compound; symmetry; case; experimental value; functional; remark; result
ZnAl2O4 spinel; Fd-3m; -; -; MN12-SX; -; calculated smallest direct gap 5.974 eV
Mg2PbZnTe4; Cm; constrained to the Mg2CdZnTe4 lattice; -; DSH; -; calculated smallest direct gap 1.958 eV
β-CuCNS; R3m; -1% biaxial strain in the (10-10) plane; CuCNS (rhombohedral beta-CuCNS, R3m): smallest direct gap 3.84 eV (film, UV-vis absorption); r2SCAN; -; calculated smallest direct gap 2.695 eV
LaScWO6; P312; -; -; GW (G₀W₀@r2SCAN); -; calculated smallest direct gap 5.111 eV
Zn3Al2S5Se; R3; (0001) in-plane biaxial strain of +2%; -; LDA; -; calculated smallest direct gap 1.967 eV
GaAl2S3; C2/m; -; -; r2SCAN-L; -; calculated smallest direct gap 2.418 eV
LaScOSe2; P4/nmm; -; -; HSE06; -; "calculated smallest direct gap 0.833 eV; median energy of the optical transitions 5.674 eV"
AuGaSe2; P-4m2; -; -; r2SCAN0; -; calculated smallest direct gap 0.791 eV
In7AlSb8; Amm2; -2% uniaxial strain along [010]; -; r2SCAN0; -; "calculated smallest direct gap 1.469 eV; energy relative to the unstrained cell 3.135 meV/atom; uniaxial stress, positive in tension -1.500 GPa"
LN-type zinc metatitanate; -; -; ZnTiO3 (R-3): band gap 3.06 eV; DD-r2SCANH; -; calculated smallest direct gap 4.901 eV
Sc2InGaN4; Ima2; pressurized to 5 GPa; -; HSE06; -; calculated smallest direct gap 3.257 eV
B7N2P2As3; Cm; -; -; RS-DDH; -; calculated smallest direct gap 1.764 eV
Y3Sc2Ga2N7; I4/mmm; constrained to the Y3Sc2In2N7 lattice; -; r2SCAN; -; calculated smallest direct gap 0.485 eV
Cu2HgGeSe3Te; Cm; +2.4% [010] uniaxial strain; -; HSE06; doubtful; calculated smallest direct gap 0.340 eV
In2GaAlO6; Cm; (010) in-plane biaxial strain of +1%; -; GW (G₀W₀@PBE); -; calculated smallest direct gap 3.329 eV
Sc2Si4O11; P-1; +1.6% uniaxial strain along [100]; -; GW (G₀W₀@HSE06); -; calculated smallest direct gap 7.724 eV